First-principles data

Within HSE06, MgYRbTe3 (space group Cmcm, orthorhombic) is found to have a theoretical least direct gap of 2.48 eV, a theoretical band gap with spin-orbit coupling of 2.12 eV and a theoretical least direct gap with spin-orbit coupling of 2.22 eV.

Within HSE06, Mg2B2O5 (space group P21/c) is found to have a theoretical least direct gap of 7.24 eV and a theoretical band gap with spin-orbit coupling of 7.21 eV.

Within r²SCAN+rVV10, LiH2I (space group Cmcm, orthorhombic) is found to have a theoretical least direct gap of 5.81 eV and a theoretical band gap with spin-orbit coupling of 5.41 eV.

Within r2SCAN, BiBaKO4 (space group I4mm, tetragonal) is found to have a theoretical least direct gap of 1.91 eV and a theoretical band gap with spin-orbit coupling of 1.51 eV.

C12H10Cl2HgN4 (space group P-1, triclinic) was studied in r²SCAN+rVV10, where its theoretical least direct gap equals 3.44 eV and its theoretical band gap with spin-orbit coupling equals 3.36 eV.

Within r²SCAN+U+rVV10, kremersite ((NH4)2FeCl5·H2O) is found to have a theoretical least direct gap of 2.22 eV.

Within HSE06, C10H14Cl3NO5 (space group P21, monoclinic) is found to have a theoretical least direct gap of 4.89 eV and a theoretical band gap with spin-orbit coupling of 4.89 eV.

Within HSE06, C12H12AgCuN3O7 (space group P-1, triclinic) is found to have a theoretical least direct gap of 3.73 eV.

C14H12AgN3O5 (space group P-1, triclinic) was studied in HSE06, where its theoretical least direct gap equals 3.38 eV and its theoretical band gap with spin-orbit coupling equals 3.31 eV.

Within HSE06, ordered Cs1.5Rb0.5CdSn (space group Pm, monoclinic) is found to have a theoretical least direct gap of 0.65 eV, a theoretical band gap with spin-orbit coupling of 0.66 eV and a theoretical least direct gap with spin-orbit coupling of 0.66 eV.

Within HSE06, CrGaF3 (space group P-1, triclinic) is found to have a theoretical least direct gap of 2.16 eV.

Within HSE06, C12H15ClN4O7 (space group P-1, triclinic) is found to have a theoretical least direct gap of 2.28 eV and a theoretical band gap with spin-orbit coupling of 2.29 eV.

Pu3SrBr8 (space group R-3m, rhombohedral) was studied in HSE06, where its theoretical least direct gap equals 1.12 eV.

C11H15N5O3S (space group P21, monoclinic) was studied in HSE06, where its theoretical least direct gap equals 4.17 eV and its theoretical band gap with spin-orbit coupling equals 4.14 eV.

Within HSE06, La2AsN (space group P4/nmm) is found to have a theoretical least direct gap of 0.31 eV, a theoretical band gap with spin-orbit coupling of 0.23 eV and a theoretical least direct gap with spin-orbit coupling of 0.23 eV.

Within HSE06, PdNiNaO4 (space group Imma, orthorhombic) is found to have a theoretical least direct gap of 2.10 eV.

Within r²SCAN+rVV10, Hg3CaCl8 (space group Cm, monoclinic) is found to have a theoretical least direct gap of 2.84 eV and a theoretical band gap with spin-orbit coupling of 2.55 eV.

Ca6P2NBr3 (space group C2/m, monoclinic) was studied in HSE06, where its theoretical least direct gap equals 2.68 eV and its theoretical band gap with spin-orbit coupling equals 2.56 eV.

barium nitridoborate (space group Immm, orthorhombic) was studied in r2SCAN, where its theoretical least direct gap equals 1.93 eV.

ZnTlRb2Cl5 (space group I4/mcm, tetragonal) was studied in HSE06, where its theoretical least direct gap equals 5.18 eV, its theoretical band gap with spin-orbit coupling equals 4.74 eV and its theoretical least direct gap with spin-orbit coupling equals 4.74 eV.

CoGaB2O6 (space group R-3, rhombohedral) was studied in HSE06, where its theoretical least direct gap equals 4.31 eV and its theoretical band gap with spin-orbit coupling equals 4.25 eV.

Sm2LaTl3Te6 (space group C2/m, monoclinic) was studied in HSE06 (remark: 4f levels left out), where its theoretical least direct gap equals 1.89 eV, its theoretical band gap with spin-orbit coupling equals 0.96 eV and its theoretical least direct gap with spin-orbit coupling equals 1.72 eV.

Within HSE06, silver(II) sulfate (space group P-1, triclinic) is found to have a theoretical least direct gap of 2.02 eV.

niobium(III) oxide (space group R-3, rhombohedral) was studied in HSE06, where its theoretical least direct gap equals 0.62 eV and its theoretical band gap with spin-orbit coupling equals 0.49 eV.

TaTiLaO6 (space group C2, monoclinic) was studied in HSE06, where its theoretical least direct gap equals 5.30 eV, its theoretical band gap with spin-orbit coupling equals 5.15 eV and its theoretical least direct gap with spin-orbit coupling equals 5.28 eV.

Within HSE06, BeAl2O4 (space group Pnma) is found to have a theoretical least direct gap of 8.33 eV and a theoretical band gap with spin-orbit coupling of 8.33 eV. As measured, it has a band gap of 9.0 eV (chrysoberyl, single crystal) and a band gap of 9.0 eV (single crystal, 300 K, estimate from VUV reflection and luminescence excitation spectra).

ZrPuF7 (space group P21, monoclinic) was studied in HSE06, where its theoretical least direct gap equals 3.62 eV.

UCdCsI6 (space group P312, trigonal) was studied in HSE06, where its theoretical least direct gap equals 2.12 eV.

Li4GeSe4 (space group Cmcm) was studied in HSE06, where its theoretical least direct gap equals 2.53 eV and its theoretical band gap with spin-orbit coupling equals 2.31 eV.

Within r2SCAN, CuDyCaSe3 (space group Cmcm, orthorhombic) (remark: 4f levels left out) is found to have a theoretical least direct gap of 1.51 eV.

Within r²SCAN+rVV10, Mg3Tl2Cl8 (space group C2/m, monoclinic) is found to have a theoretical least direct gap of 4.68 eV and a theoretical band gap with spin-orbit coupling of 4.19 eV.

Rb2AsP2 (space group Fmmm, orthorhombic) was studied in HSE06, where its theoretical least direct gap equals 1.20 eV and its theoretical band gap with spin-orbit coupling equals 1.16 eV.